IrCdRbBr$_{6}$ in #149 was studied in DFT-PBEsol, where its Voigt–Reuss–Hill shear modulus equals 6.14 GPa, its E$_{Hill}$ equals 16.24 GPa, its second-order elastic constant C$_{11}$ equals 32.89 GPa, its second-order elastic constant C$_{12}$ equals 16.82 GPa, its second-order elastic constant C$_{13}$ equals 9.70 GPa and its second-order elastic constant C$_{33}$ equals 14.79 GPa.
Within optB88-vdW, Ga$_{2}$Mg in #191 is found to have a near-Fermi-level density of states (DOS, window half-width ≈ 0.2 eV) of 0.365 states/eV per atom.
Within PBE0, SnCdAg$_{2}$Se$_{2}$Te$_{2}$ in #42 is found to have a volume per atom of 31 Å³/atom.
MoOBr$_{2}$I$_{2}$ in #12 (+1.5% (001) biaxial strain) was studied in rVV10 (remark: without LO-TO splitting), where its highest optical phonon frequency at Γ equals 403 1/cm.
rhombohedral Bi$_{2}$Te$_{3}$ (under uniaxial strain of +1.5% in the [11-20] direction) was studied in r2SCAN+D3(BJ) (remark: without LO-TO splitting), where its highest optical phonon frequency at Γ equals 144 1/cm. In the lab, unstrained Bi2Te3 (R-3m) shows a highest zone-centre phonon of 137.6 cm⁻¹ (4 K, Raman scattering).
Cd$_{3}$PBrI$_{2}$ in #6 (under uniaxial strain of +1.5% in the [010] direction) was studied in DFT (r2SCAN), where its unit cell dimension a equals 7.197 Å, its unit-cell parameter b equals 4.502 Å, its unit-cell edge length c equals 7.706 Å, its density ρ equals 4.669 g/cm3, its average nearest-neighbor distance ⟨d$_{NN}$⟩ equals 2.643 Å and its shortest bond length from Br to its first coordination sphere equals 2.809 Å.
MnInCu$_{2}$Se$_{4}$ in #121 was studied in OFR2, where its near-Fermi-level density of states (DOS, window half-width ≈ 0.2 eV) equals 0.374 states/eV per atom, its electron spin polarization in an energy window around E$_{F}$ equals 93.10 % and its largest local magnetic moment (spin contribution) equals 4.072 Bohr magnetons.
Within HISS, SnNbAsO6 in P312 is found to have a softest optical mode frequency at q = 0 (negative if unstable) of -242.4 1/cm.